Simulation summary

Compound  Symmetry  Case  experiment  Functional  Calculated lowest direct bandgap [eV]
ScAl3O6  R3  -  -  PBE  5.316
SrBaF₄  P4/mmm  -  -  HSE06@PBE  8.877
TlCl  Fm-3m  +2.25% shear deformation between [110] and [001]  unstrained TlCl (Pm-3m): smallest direct gap = 3.42 eV  HSE06@PBE  3.230
GeC₇  P-43m  (001)-plane biaxial strain: -0.5%  -  PBEsol  2.308
SnSiC₂  P-4m2  (100)-plane biaxial strain: +1%  -  GW (G₀W₀@PBE)  2.540
CaF₂  Fm-3m  +6.75% shear deformation between [001] and [110]  unstrained CaF2 (Fm-3m): smallest direct gap = 12.1 eV (far-UV reflectance)  GW (G₀W₀@PBE)  10.87
ScB₅N₆  P-62m  -  -  HSE06  3.965
BiSbSeTe₂  P1  +2.25% shear deformation between [100] and [001]  -  PBE+D3  0.273
ZrSi2C3  P3m1  -  -  HSEsol  0.627
NaAlH4  I41/a  -  -  LDA  4.296
AgMgHBr₂  Pmmm  -  -  GW (G₀W₀@PBE)  3.813
MgO  Fm-3m  at 10 GPa  MgO (Fm-3m) at ambient pressure: band gap = 7.8 eV  HSE06  7.089
Be₄I₅Br₃  P1  (001)-plane biaxial strain: -1.5%  -  PBE+D3(BJ)  4.286
ScInN2  Pmmn  -  -  r2SCAN  2.287
Li₂ZrTeO₆  R3  -  -  HSE06@PBE  5.323
Ba2SiN2Cl2  C2/m  on the lattice of Sr2SiN2Cl2  -  HSE06  4.511